We ran GGA-PBEsol on ordered Mg₀.₅Zn₀.₅O (space group P3m1) (with +1.5% equibiaxial strain applied parallel to (0001)) and found that its calculated widest gap in the density of states around EF is 1.920 eV and its calculated occupied-unoccupied gap is 1.920 eV. Experiment gives Mg0.5Zn0.5O (alloy, P63mc) a band gap of 4.5 eV (film).
When HfSnS2Se2 (space group Pm) is calculated with DFT-LDA (remark: doubtful), the GH is 16.87 GPa, the Young's modulus (Voigt–Reuss–Hill average) is 43.67 GPa and the VRH Poisson's ratio is 0.294.
When a (0001) film of MgAl2 (about 7 Å thick ({111} on the underlying cubic axes)) is calculated with LDA+SOC (remark: doubtful), the D(E) averaged from about 0.2 eV below to about 0.2 eV above EF is 0.605 states/eV per atom.
We ran GGA-PBEsol on tetragonal perovskite SrHfO₃ and found that its lattice constant a is 5.708 Å, its length of lattice vector c is 8.250 Å, its mass density is 7.763 g/cm3, its ⟨dNN⟩ is 2.170 Å and its minimum interatomic distance is 2.063 Å. Experimentally, SrHfO3 (perovskite) has a density of 7.74 g/cm³ (from unit-cell volume).
When ordered Ga₀.₂₅Al₀.₇₅N (space group P3m1) is calculated with r2SCAN meta-GGA, the calculated bandgap energy is 4.0 eV. As measured, Ga0.25Al0.75N (alloy, P63mc) has a band gap of 5.2 eV (film, doped, 295 K, photoluminescence).
When Cd2STe (space group P3m1) is calculated with PET-OMAD-S (machine-learned potential), the atomic volume is 29 Å³/atom.
We ran MACE-MPA-0 (machine-learned potential) on MgZnCdHgSe₄ (space group Pm) and found that its GH is 16.07 GPa, its Young's modulus (Voigt–Reuss–Hill average) is 42.95 GPa, its highest Γ-point phonon frequency of the simulation cell is 266.0 cm-1, its energy relative to the composition-weighted average of MgCd₂HgSe₄ and MgZn₂HgSe₄ in their Pmm2 forms is 2.764 meV per atom, its VRH Poisson's ratio is 0.336 and its polycrystalline longitudinal sound velocity is 3.489 km/s.
When a two-dimensional (2D) nanosheet of SnBiSbTe₄ (space group R3m) (layer count 2) is calculated with DFT-LDA, the cleavage energy is 0.3 J/m2.
We ran RPBE on the (110) facet of white tin (Sn) (film 8.2 angstroms in thickness) and found that its D(E) averaged from about 0.2 eV below to about 0.2 eV above EF is 0.627 states/eV per atom.
When the As_S defect (site 1 of 4) in InGaSSe (space group P3m1) (8.33% As substitution) is calculated with PBE+D3(BJ), the lattice constant a is 3.841 Å, the length of lattice vector c is 31.89 Å, the average bond length at the dopant site (3 nearest neighbors) is 2.568 Å and the atomic volume change ΔΩ/Ω0 is 0.295 %.
When TaNb₂N₃ (space group Amm2) is calculated with GGA-PBEsol, the D(E) averaged from about 0.4 eV below to about 0.4 eV above EF is 0.107 states/eV per atom.
We ran r2SCAN meta-GGA on the Si_Al defect in ordered Ga₀.₇₅Al₀.₂₅N (space group P4̄3m) (1/4 substitution) and found that its lattice constant a is 4.470 Å, its average bond length at the dopant site (4 nearest neighbors) is 1.780 Å and its atomic volume change ΔΩ/Ω0 is -0.069 %.